Simulation summary

compound; space group; system; experimental value; functional; remark; result
fcc Pd; -; biaxially strained by -0.75% in the (111) plane; unstrained Pd (Fm-3m): band gap 0 eV (a metal, no gap); hybrid DFT (HSE06); -; computed electronic band gap 0.0 eV
KLaIn2I6; R3, rhombohedral; -; -; DFT (PBEsol); -; Debye temperature ΘD from the average sound velocity 69.29 K
CrB; Cmcm, orthorhombic; -; volume 8.55 Å³/atom (diffraction); SCAN+rVV10; -; atomic volume 8 Å³ per atom
ordered Ge0.5Si0.5O2; Cmmm, orthorhombic; at p = 3 GPa; -; DFT (r2SCAN); -; "a-axis lattice constant 6.023 Å; cell length b 6.085 Å; cell length c 2.770 Å; density ρ 5.388 g/cm3; mean nearest-neighbour (NN) spacing 1.797 Å; shortest Si nearest-neighbour distance 1.784 Å"
ordered Ga0.5Al0.5S; P-6m2, hexagonal; -; -; DFT (LDA); -; "lowest optical phonon frequency at Γ (imaginary shown as negative) 26.10 cm^-1; orientationally averaged electronic relative permittivity εr,∞ 6.566; directionally averaged long-wavelength refractive index 2.562; optical anisotropy Δn (ne − no) -0.302"
BaSnTeO6; P-6c2, hexagonal; using the BaGeTeO6 cell parameters; -; DFT (r2SCAN); -; "lowest optical phonon frequency at Γ (imaginary shown as negative) 58.54 cm^-1; orientationally averaged electronic relative permittivity εr,∞ 3.209; directionally averaged long-wavelength refractive index 1.792; optical anisotropy Δn (ne − no) -0.064"
CuGaSeTe; Cc, monoclinic; -; -; TASK; -; orientationally averaged effective hole mass (harmonic average) 0.260 m_0
Mg6Ir2Rh; P-3m1, trigonal; -; -; DFT (PBEsol); without LO-TO splitting; highest-frequency Γ mode without LO–TO splitting 349 cm^-1
GaAl4AsSb4; R3m; +3% biaxial strain in the (0001) plane, other dimensions held; -; PET-MAD-S 1.6 (machine-learned potential); without LO-TO splitting; highest-frequency Γ mode without LO–TO splitting 344 cm^-1
Sc3RuGa3Ge2; P-62m, hexagonal; -; -; DFT (PBEsol); -; B0 111 GPa
ZnRhF6; R-3, rhombohedral; -; -; vdW-DF-C09; -; magnetic moment per atom 0.1 Bohr magnetons per atom
NiPtAl2; P4/mmm, tetragonal; -; -; GAM; -; "DOS within ~0.2 eV of EF 0.403 states/eV per atom; average electron speed at the Fermi level 6.959 10⁵ m/s"
FeB-type MnB; -; biaxially strained by +1% in the (100) plane; -; PBEsol+DMFT; -; "maximum long-time d-shell magnetic moment in the paramagnetic phase 1.291 μ_B; largest instantaneous d-shell magnetic moment 2.261 μ_B; quasiparticle mass enhancement 1/Z 3.132"
Al2InP3; P3m1, trigonal; -; -; r2SCAN+D3(BJ); -; computed electronic band gap 1.5 eV
CsAuAlF6; C2, monoclinic; -; -; DFT (r2SCAN); doubtful: two programs disagree under PBEsol; "cell length b 9.455 Å; mean bond length between the Au site and its 4 nearest neighbours 2.150 Å"
Cs2LiAlCl6; Fm-3m; -; -; hybrid DFT (HSE06); -; "density ρ 3.259 g/cm3; mean nearest-neighbour (NN) spacing 2.636 Å; a-axis lattice constant 10.15 Å; mean bond length between the Al site and its 6 nearest neighbours 2.351 Å"